First-principles data

LAK predicts that ZrAgTeSe in #160 (at 8 GPa) has a density of states within about 0.2 eV of the Fermi energy of 0.520 states/eV per atom and a Fermi-surface average of v_F of 4.537 10⁵ m/s. DFT (PBEsol) predicts that MgSnN2 in #160 has a bulk modulus B_0 of 122 GPa. PET-OMat-S (machine-learned potential) predicts that Zn4SnSiO8 in I-4 (-1% biaxial strain in the (110) plane) (remark: without LO-TO splitting) has a maximum zone-center phonon frequency (no LO-TO splitting) of 837 cm⁻¹. r2SCAN meta-GGA predicts that In2PSb in #160 (remark: doubtful: it includes the strain energy of another functional's geometry) has a heat of formation of -0.24 eV atom⁻¹. DFT (PBEsol) gives LaPdIn2 in Cmmm a mass per unit volume of 8.184 g/cm3, an average nearest-neighbour interatomic distance of 2.840 angstrom, a cell length a of 4.577 angstrom, a unit cell dimension b of 21.25 angstrom, a unit-cell parameter c of 3.964 angstrom and a mean distance between the palladium site and the 6 closest atoms of 2.875 angstrom. HSE06 hybrid DFT gives a two-dimensional structure of Sb2Te3 (+1% biaxial strain in its plane) a computed E_g (direct) of 1.140 eV. SevenNet-0+D3(BJ) (machine-learned potential) gives Hf3S4Se2 in #164 (+1.5% biaxial strain in the (0001) plane, other dimensions held) an energy difference ΔE with respect to the unstrained lattice of 4.844 meV/atom and a mean in-plane stress (negative in compression) of 2.265 GPa. DFT (PBE) gives a two-dimensional structure of BiSbS3 (+3% biaxial strain in its plane) (remark: doubtful) an EA of 5.66 eV. B3PW91 predicts that cubic CsSnI3 in #221 has a computed band-gap energy of 1.14 eV. DFT (PBEsol) gives Cs2NaLaCl6 in P4/mmm (remark: doubtful) a directional harmonic mean hole mass ⟨1/m_h*⟩⁻¹ of 4.733 m0. PBE+D3(BJ) predicts that Zn2AsI in #156 (remark: without LO-TO splitting) has a maximum zone-center phonon frequency (no LO-TO splitting) of 260 cm⁻¹. DFT (PBEsol) gives Zn2SeTe in #160 a C13 of 33.27 GPa, a C33 of 104.4 GPa, a C44 of 22.56 GPa, a Poisson's ratio (Hill) of 0.300, a longitudinal sound velocity v_l (polycrystalline) of 4.032 km/s and a polycrystalline transverse sound velocity of 2.155 km/s. DFT (PBEsol) gives Sn in #74 (-4.5% biaxial strain in the (001) plane) a V/N of 25.5 Å³ per atom. In experiments on unstrained Sn (I41/amd), the volume is 27.06 Å³/atom (298 K, diffraction). DFT (PBE) predicts that PdNiGe2 in #31 has a V/N of 15.4 Å³ per atom. rev-vdW-DF2 predicts that Cd2Si2P3I3 in #8 (at 1 GPa) has a longest Si bond length in the first coordination shell of 2.642 angstrom and a dilatation ΔV/V of -3.621 %. rSCAN predicts that LiAlF4 in #215 has a heat of formation of -3.57 eV atom⁻¹. DFT (PBE) gives WMoO6 in #123 a V/N of 14.0 Å³ per atom. MEAM (force field) predicts that MnFe2CoNi8 in #12 has a frequency of the lowest Γ-point optical mode (negative values denote imaginary frequencies) of 131.8 cm⁻¹. DFT (PBEsol) predicts that Pb5S3Se2 in #166 (+3% biaxial strain in the (0001) plane) has a V/N of 27.3 Å³ per atom. DFT (PBEsol) predicts that InBi in F-43m (+1% biaxial strain in the (110) plane) has a V/N of 38.0 Å³ per atom. Measurements on unstrained InBi (P4/nmm) find a volume of 29.88 Å³/atom (diffraction). DFT (PBEsol) predicts that K2TaNbO6 in P4/mmm (+0.5% biaxial strain in the (110) plane) has a computed E_g (direct) of 1.924 eV. DFT (PBEsol) gives GdCoNi4 in Cmmm a net spin moment of 1.60 μB/atom. r2SCAN meta-GGA gives Cu2ZnGeTe4 in I-42m (+1.5% uniaxial strain along [001]) a frequency of the lowest Γ-point optical mode (negative values denote imaginary frequencies) of 55.84 cm⁻¹. DFT (PBE) predicts that ceria (CeO2) (+3% uniaxial strain along [111]) has an energy difference ΔE with respect to the unstrained lattice of 4.538 meV/atom and a uniaxial tensile stress (negative in compression) of 3.676 GPa.